Simulation summary

## Mg2Au4Se5S3 (P1)
PET-OMat-S (machine-learned potential) results
volume: 21.8 Å³/atom

## NiInGe (F-43m)
PET-OMat-S (machine-learned potential) results
volume: 17.9 Å³/atom

## Ti2PtSi2 (P4/mbm)
DFT-LDA results
density of states N(E) averaged over approximately EF ± 0.2 eV: 0.627 states/eV per atom

## Al3B3As4Sb2 (P3m1), +1.5% biaxial strain in the (0001) plane, other dimensions held
SG4 results
frequency of the lowest Γ-point optical mode (negative values denote imaginary frequencies): 37.26 1/cm

## GdOH (P4/nmm)
SevenNet-0 (machine-learned potential) results
bulk modulus B0: 135 GPa

## Ti3Ta2NbMn3Ru3 (Cmm2)
GGA-PBEsol results
density of states N(E) averaged over approximately EF ± 0.4 eV: 0.349 states/eV per atom
G_Hill: 107.0 GPa
modulus of elasticity (Hill average): 279.4 GPa
highest Γ-point phonon frequency of the simulation cell: 337.9 1/cm
excess enthalpy over a mechanical mixture of P4mm TiNbMnRu and P4mm TiTaMnRu: 0.217 meV/atom
ν_VRH: 0.305

## WHfVO6 (P312)
PET-OMat-S (machine-learned potential) results
remark: not the ground state
elastic stiffness constant C44: 119.3 GPa
ν_VRH: 0.337
polycrystalline P-wave velocity: 6.181 km/s
vt (polycrystal): 3.068 km/s
θD^el: 453.4 K

## WGeSi (Cmmm)
GGA-PBEsol results
remark: without LO-TO splitting
highest optical phonon frequency at Γ: 402 1/cm

## Ba2BiSbO6 (R-3), +2% biaxial strain in the (0001) plane
PBEsol+D3(BJ) results
E_strain: 9.061 meV/atom
mean in-plane normal stress in the tension-positive convention: 4.585 GPa

## famatinite Cu3SbS4 (I-42m)
SevenNet-l3i5 (machine-learned potential) results
volume: 19.8 Å³/atom
observed: volume = 19.49 Å³/atom (diffraction)

## Ga2AlIn2As5 (R3m)
r²SCAN results
density ρ: 5.114 g/cm^3
mean nearest-neighbour (NN) spacing: 2.500 angstrom
lattice parameter a: 4.131 angstrom
unit cell dimension c: 50.81 angstrom
average nearest-neighbor distance at the 4-coordinate As site: 2.535 angstrom

## Ga2Al3S8 (C2/m)
MACE-MPA-0 (machine-learned potential) results
E_form: -0.79 eV per atom